Simulation summary

## Y₄Ag₄Se₃STe₄ (Pm), [001]–[010] shear strain: +1.8%
MN12-SX results
calculated band gap: 2.32 eV

## CoCuAl (Imma)
DFT (LDA) results
calculated band gap: 0.00 eV

## Ga₆Al₂Se₅S₃ (P3m1), at 1 gigapascals
vdW-DF results
calculated band gap: 1.21 eV

## CH₃Cl (Cmc2₁)
r2SCAN+rVV10 results
calculated band gap: 6.08 eV

## MgBe₄SSe₄ (R3m)
evGW@r2SCAN results
calculated band gap: 3.61 eV

## SbAs₃Te₆ (P2₁/m)
DFT-HSE06 results
calculated band gap: 0.71 eV

## B₆P₅As (Cm), [001]–[010] shear strain: +3.38%
evGW@r2SCAN results
calculated band gap: 1.68 eV

## MgScAlHfO₆ (R3), using the MgAlGaHfO₆ cell parameters
DFT-HSE06 results
calculated band gap: 6.52 eV

## Al₂BN₂As (P3m1)
HSEsol results
calculated band gap: 0.00 eV

## C6H4BrNO3 (P21/c), at 3 GPa
HSE06+D3 results
calculated band gap: 2.13 eV

## W2MoSiC4 (P3m1), P3m1 order with 40% unlike pairs
DFT-HSE06 results
calculated band gap: 0.00 eV

## SrTa₂O₆ (strontium metatantalate) (P4/mmm), +2% biaxial strain in (001), no Poisson relaxation
DFT-HSE06 results
calculated band gap: 3.46 eV
measured: unstrained SrTa2O6 (phase not stated): band gap = 4.4 eV (powder)

## NiAs-type niobium monosulfide, relaxed from the NiAs structure type
HSEsol results
calculated band gap: 0.00 eV

## Bi₃AsS₂Te₄ (R3m), using the Bi₃SbS₂Te₄ cell parameters
HSE06+D3(BJ) results
calculated band gap: 0.58 eV

## B3 magnesium telluride, uniaxially strained by -4.5% along [111]
DFT-HSE06 results
calculated band gap: 3.06 eV
measured: unstrained MgTe (F-43m): band gap = 3.6 eV

## wurtzite-kesterite copper zinc silicon sulfide, [100] axis strained by -1.5%, remaining dimensions unchanged
DFT-HSE06 results
calculated band gap: 3.22 eV
measured: unstrained Cu2ZnSiS4 (orthorhombic, wurtzite-derived, Pmn21): band gap = 3.04 eV

## CdAlAsTe (R3m), using the CdAlSbTe cell parameters
DFT-HSE06 results
calculated band gap: 0.45 eV

## ZrFe₅B₂ (Immm), spin polarisation off
HISS results
calculated band gap: 0.00 eV

## Sc₂AsSb (R-3m), ordered, space group P2/m, 50% unlike pairs
optPBE-vdW results
calculated band gap: 0.00 eV

## Nb2Sn2S7Se (P3m1)
PBEsol+SOC results
calculated band gap: 0.00 eV

## Mn₂Rh₃Ge (P-3m1), at 3 gigapascals
DFT-HSE06 results
calculated band gap: 0.00 eV

## Ni3Sn-type Ni₃In
HSEsol results
calculated band gap: 0.00 eV
measured: band gap = 0 eV (a metal, no gap)

## C₆H₆In₂F₂S₄ (P-1), at 1 gigapascals
r2SCANh results
calculated band gap: 4.07 eV

## SbAs₃Se₆ (P2₁/m)
r2SCAN+rVV10 results
calculated band gap: 0.62 eV

## TiO₂ (titanium dioxide) (P6₃/mmc), at 8 gigapascals
r2SCANh results
calculated band gap: 5.01 eV
measured: TiO2 (anatase, I41/amd) at ambient pressure: band gap = 3.2 eV (bulk value)

## C₂H₁₈CdN₂O₁₂S₂ (P-1), +1.6% equibiaxial strain in (001)
DFT-r2SCAN results
calculated band gap: 5.37 eV

## L12 PtNi₃ (Pm-3m), spin polarisation off
OFR2 results
calculated band gap: 0.00 eV

## Nb3MoAs6 (Cm), at 6 GPa
DFT-r2SCAN results
calculated band gap: 0.00 eV

## BaSbAs₂ (C2/m), at 4 gigapascals
DFT-HSE06 results
calculated band gap: 0.00 eV

## alpha-Al₄SiC₄, uniaxially strained by +2% along [0001]
r2SCANh results
calculated band gap: 1.97 eV
measured: unstrained Al4SiC4 (hexagonal wurtzite-type Al4SiC4, P63mc): band gap = 2.5 eV (phase modulated spectroscopic ellipsometry)

## KIBr6 (P-1)
MGGAC results
calculated band gap: 2.51 eV

## LaY₂Co₄Pb₂ (C2/m)
DFT-PBEsol results
calculated band gap: 0.00 eV